Calculated properties

| crystal | symmetry | system | theory | result | measured |
|---|---|---|---|---|---|
| C7H13ClN2O5 | No. 14 | - | rVV10 | theoretical direct gap E_g,dir 4.254 eV | - |
| C2H6Hg | No. 14 | - | DD-r²SCANH | theoretical direct gap E_g,dir 6.583 eV | - |
| stannite-type silver zinc tin sulfide | - | at 6 GPa | r²SCAN0 | theoretical direct gap E_g,dir 2.449 eV | - |
| V2S5 (vanadium pentasulfide) | No. 59 | - | TASK | theoretical direct gap E_g,dir 0.999 eV | - |
| C2H4N2Se2 | No. 14 | - | evGW0@r²SCAN | theoretical direct gap E_g,dir 4.069 eV | - |
| BaWN3 | C2/m | - | HSE06 | theoretical direct gap E_g,dir 2.076 eV | - |
| Bi4As2Se3 | No. 164 | +1.5% uniaxial strain along [1-100] | r²SCAN+D4 | theoretical direct gap E_g,dir 0.563 eV | - |
| Zr3Pt4P4 | No. 121 | - | HSE06 | theoretical direct gap E_g,dir 1.263 eV; orientationally averaged effective hole mass (harmonic average) 0.303 m₀ | - |
| Hg2GeTe4 | No. 121 | - | evGW0@r²SCAN | theoretical direct gap E_g,dir 1.317 eV; median optical transition energy E_med 3.897 eV | Hg2GeTe4 (I-4): band gap = 0.4 eV (polycrystal, Goldsmid-Sharp estimate from the measured Seebeck maximum) |
| LiKPb2Cl6 | No. 146 | on the lattice of LiAgPb2Cl6 | LDA | theoretical direct gap E_g,dir 3.604 eV | - |
| PbCd2ZnSe4 | Cm | +1.6% biaxial strain in the (010) plane, other dimensions held | PBEsol | theoretical direct gap E_g,dir 0.889 eV | - |
| LaY2O4I | No. 123 | - | r²SCAN0 | theoretical direct gap E_g,dir 4.261 eV | - |